Calculated properties

HfTiSe₄ [Pmn2₁] (at the lattice parameters of HfTiS₄) was studied in SCAN+rVV10, where its theoretical E_gap equals 0.0 eV.
ZrNbSe₄ [I-4m2] ([001] axis strained uniaxially by -1%) was studied in DFT (LDA), where its DOS within ~0.2 eV of EF equals 0.369 states/eV per atom, its strain energy per atom equals 0.581 meV atom⁻¹ and its uniaxial stress σ (positive in tension) equals -0.782 GPa.
Within DFT (r2SCAN), dihafnium silicide (Hf₂Si) [P6₃/mmc] is found to have a ρph(300 K) in the ab plane of 48.03 μΩ·cm, a c-axis electron-phonon resistivity at room temperature of 19.89 μΩ·cm, a λ of 0.153 and an electronic mean free path ℓ at room temperature of 13.64 nm.
NbHgI₄ [C2/m] was studied in r2SCAN+D3(BJ), where its theoretical density equals 5.894 g/cc, its nearest-neighbor distance averaged over all atoms equals 2.876 Å, its a-axis length equals 14.74 Å, its b equals 3.850 Å, its cell parameter along the c axis equals 8.859 Å and its ∠(a, c) of the conventional cell equals 116.2 deg.
Mg₄STe₃ [Cm] (-2% equibiaxial strain in (001)) was studied in PBE0, where its theoretical direct band gap equals 3.431 eV.
Sc₃GaAlN₅ [I4mm] was studied in PET-MAD-S 1.6 (machine-learned potential), where its bulk modulus B equals 204 GPa.
HfRh₂Fe [P4/mmm] was studied in DFT-PBEsol (remark: not the ground state), where its heat of formation equals -0.5 eV atom⁻¹.
YCo₂P₂ [I4/mmm] (-2.4% equibiaxial strain in (100)) was studied in DFT-PBEsol, where its lowest optical phonon frequency at Γ (imaginary shown as negative) equals 184.3 cm⁻¹.
Within DFT (r2SCAN), HgZnTe₂ [I-42d] (4.5 GPa) (remark: without LO-TO splitting) is found to have a highest-frequency Γ mode without LO–TO splitting of 210 cm⁻¹.
Within r2SCAN-L, CdCoNiPb [F-43m] (at the lattice parameters of CdRhNiPb) is found to have a theoretical E_gap of 0.0 eV.
Within PBEsol+SOC, MgCo₄Te₂Se₃ [P1] is found to have a net magnetic moment μ of 0.2 μB per atom.
Zn2Ga2O5 [R3m] was studied in DFT (LDA), where its mh* (harmonic average over directions) equals 1.158 m_0.
Within PET-OMat-S+D3(BJ) (machine-learned potential), delafossite copper aluminum oxide [R-3m] is found to have a V/N of 10 Å3/atom. In experiments on it, the volume is 10.04 Å³/atom (diffraction).
Within AM05, Mg3Sc2Ru [P4/mmm] is found to have a lowest optical phonon frequency at Γ (imaginary shown as negative) of 101.1 cm⁻¹.
Within DFT (r2SCAN), LuTiNO₂ [I2₁2₁2₁] (at the lattice parameters of LaTiNO₂) is found to have a nearest-neighbor distance averaged over all atoms of 2.087 Å and an average nearest-neighbor distance at the 5-coordinate Lu site of 2.328 Å.
Cu7Si [Fm-3m] was studied in DFT (LDA) (remark: without LO-TO splitting), where its highest-frequency Γ mode without LO–TO splitting equals 328 cm⁻¹.
Within GAM, TiTaNbAl₉ [Fmm2] is found to have a heat of formation of -0.4 eV atom⁻¹.
Within DFT-PBEsol, Eu₂O₂Se [P-3m1] is found to have an a-axis length of 3.867 Å, a cell parameter along the c axis of 6.935 Å, a theoretical density of 7.673 g/cc, a nearest-neighbor distance averaged over all atoms of 2.444 Å and a mean separation ⟨d⟩ between selenium and its 6 closest neighbors of 3.015 Å. In the lab, Eu2O2Se (P-3m1) shows a = 3.902 Å (single crystal, 100 K, single-crystal X-ray diffraction).
Within DFT (r2SCAN), LaPt₂Al₂ [I4/mmm] (remark: doubtful) is found to have a c-axis unscreened plasma energy of 4.109 eV.
Within DFT-PBEsol, LuAg₂GaS₄ [I-4] is found to have a heat of formation of -0.8 eV atom⁻¹.
cadmium telluride (CdTe) (3 GPa) was studied in PET-OMAD-S (machine-learned potential), where its V/N equals 32 Å3/atom. In the lab, CdTe (F-43m) at ambient pressure shows a volume of 34.01 Å³/atom (diffraction).
V2RhSi2 [P4/mbm] was studied in WC (remark: doubtful: it includes the strain energy of another functional's geometry), where its heat of formation equals -0.6 eV atom⁻¹.
Within DFT (LDA), L21 TiCo₂Al is found to have a DOS within ~0.2 eV of EF of 0.750 states/eV per atom, a mean magnitude of the group velocity on the Fermi surface of 2.523 10⁵ m/s, a spin polarization near EF of 23.77 % and a largest local spin magnetic moment μ_spin of 0.396 μB. In experiments on TiCo2Al (Fm-3m), the ordered moment is 0.35 μB (for Co).
Pt7Ni [Fm-3m] (-1% biaxial strain in the (001) plane) was studied in r2SCAN+rVV10 (remark: doubtful), where its net magnetic moment μ equals 0.4 μB per atom.
Within PBE0, GaAl₆BN₈ [F-43m] (6 GPa) is found to have a theoretical E_gap of 5.2 eV.
Within SevenNet-l3i5 (machine-learned potential), HfV₂C₂ [Immm] is found to have a lowest optical phonon frequency at Γ (imaginary shown as negative) of 110.3 cm⁻¹.
Within AM05, TiSnO₄ [I-4m2] is found to have a V/N of 13 Å3/atom.
HfRhBi [F-43m] was studied in DFT-PBEsol, where its lowest optical phonon frequency at Γ (imaginary shown as negative) equals 137.3 cm⁻¹.
Within DD-PBE0, CsRbH₂Se₂ [Pm] is found to have a theoretical direct band gap of 5.025 eV.
Within hybrid DFT (HSE06), Cs₂ZnCl₅ [P4/mmm] is found to have a heat of formation of -1.4 eV atom⁻¹.
ZnPdAu₆ [I4/mmm] was studied in hybrid DFT (HSE06), where its V/N equals 17 Å3/atom.
Within DFT-PBEsol, ScIn₃O₆ [R3] is found to have an elastic tensor component C33 of 220.4 GPa, an elastic tensor component C44 of 65.40 GPa, a Voigt-Reuss-Hill Poisson ratio ν_VRH of 0.328, a polycrystalline P-wave velocity of 6.338 km/s, a polycrystalline shear wave velocity of 3.205 km/s and an elastic-constant Debye temperature TD of 461.6 K.